With optB88-vdW, we obtain for Sn (Pm3̄m) a volume of 29 Å³/atom. When Sn (I41/amd) is measured, the volume is 27.05 Å³/atom (diffraction).

With GFN1-xTB (tight binding), we obtain for ordered InP₀.₂As₀.₈ (Cm) (-3% biaxial strain in the (001) plane) a volume of 27 Å³/atom.